First-principles data

When tetragonal AlVO4 (aluminum vanadate) (space group I-4m2) ((100) in-plane biaxial strain of -0.5%) is calculated with PBE, the lattice parameter c is 9.105 Å, the volumetric mass density is 3.793 g/cc, the mean nearest-neighbor separation is 1.877 Å, the min. V–1NN distance is 1.868 Å, the longest V bond length in the first coordination shell is 1.886 Å and the lattice strain Δd/d_0 of the (100) planes is 0.326 %. We ran r2SCAN on monoclinic ordered MgSi0.5Ge0.5O3 (space group Cm) and found that its harmonic mean of the directional hole effective masses is 2.794 m_e. When tetragonal ordered In0.5Al0.5Sb (space group P-4m2) ((001) in-plane biaxial strain of -2.25%) is calculated with PBE, the lattice strain Δd/d_0 of the (001) planes is 2.178 %. When hexagonal RuLiN (space group P63mc) ((0001) in-plane biaxial strain of +1.6%) is calculated with TPSS, the volume is 12.9 Å3/atom. We ran r2SCAN+rVV10 on tetragonal Al2CuRh (space group P4/mmm) and found that its density of states N(E) averaged over approximately E_F ± 0.2 eV is 0.281 states/eV per atom and its mean Fermi velocity ⟨v_F⟩ is 7.380 10⁵ m/s. We ran r2SCAN on SrRuO3 (space group I4/mcm) (remark: doubtful) and found that its volume is 12.1 Å3/atom. As measured, SrRuO3 (Pnma) has a volume of 12.08 Å³/atom (diffraction). When HfNbO4 (space group P-4m2) (+2% biaxial strain in the (001) plane) is calculated with PBE, the computed energy gap is 0.00 eV. When monoclinic Al5Tl2 (space group C2/m) is calculated with LDA, the volumetric mass density is 6.388 g/cc, the mean nearest-neighbor separation is 2.783 Å, the cell parameter a is 8.869 Å, the unit cell dimension b is 3.029 Å, the lattice parameter c is 10.57 Å and the conventional-cell β is 95.16 °.